| Compound | Space group | Case | Method | Remark | Result | expt. |
|---|---|---|---|---|---|---|
| In1 Se1 | R3m | two-dimensional structure, 2 layers | rSCAN | - | electron affinity 4.50 eV | In1 Se1 (layered, R3m): electron affinity 4.45 eV (few layers) |
| α-SnS | Pnma | - | DFT (LDA) | doubtful: the k-points may have missed a band edge, or a crossing of bands | calculated band gap 0.83 eV | band gap 1.16 eV (orthorhombic (GeS-type, Pnma), single crystal, 20 K, x-polarised optical absorption) |
| TaNbC2 | Pmm2 | neutral Nb vacancy, 32-atom cell, from the pure elements | SevenNet-0 (machine-learned potential) | - | formation energy 3.33 eV | - |
| Re1 Si1 Ti1 | P-62m | neutral Re-on-Si antisite (Re(Si)) (6-fold site), 27-atom cell | AM05 | - | density of states within about 0.4 eV of the Fermi level 0.384 states/eV per atom | - |
| GeSi3 | P3m1 | (11-20) surface, 7.7 Å film, hydrogen-capped | DFT-HSE06 | - | electron affinity 2.91 eV | - |
| Pb6 S3 Se1 Te2 | C2/m | (100) surface plane, 13.2 Å film | DFT-r2SCAN | - | electron affinity 3.65 eV | - |
| fluorite-type PtAl2 | - | neutral vacancy on the Pt sublattice (V(Pt)), 48-atom cell, Pt-rich | PET-OMat-S (machine-learned potential) | - | formation energy 3.61 eV | - |
| KLaTi2O6 | Fm-3m | - | WC | - | volume 11.7 Å³/atom | - |
| As1 In6 Sb5 | P-4m2 | substitutional Zn impurity at the In site (Zn(In)) (site 3 of 3), 1 in 12 | DFT-PBEsol | - | calculated gap between filled and empty levels 0.000 eV | - |
| FeTaSe4 | Cm | sheet, 4 layers | r2SCAN+rVV10 | doubtful | density of states within about 0.2 eV of the Fermi level 0.240 states/eV per atom | - |
| Cd5 Se1 Te4 | R3m | - | DFT-PBE | - | hole mass (harmonic mean over directions) 0.123 m_e | - |
| Ag1 Cr1 S2 | R3m | (11-20) surface plane, 6.9 Å film | DFT-PBEsol | - | ionization energy 4.81 eV | - |
| Br1 Cs1 Ge1 I2 | Pmm2 | substitutional Se impurity at the I site (Se(I)) (site 1 of 3), 25% Se | DFT-PBEsol | - | calculated gap between filled and empty levels 0.000 eV | - |
| GeC | P63/mmc | sheet, 2 layers | HSE06@PBE | - | ionization energy 5.34 eV | - |
| NbMo2CN2 | P-6m2 | O substituting for C, 1 in 4 | DFT-PBEsol | - | density of states within about 0.4 eV of the Fermi level 0.407 states/eV per atom | - |
| Al2 Bi1 La1 O6 | I-42m | - | DFT-PBE | - | calculated smallest direct gap 2.592 eV | - |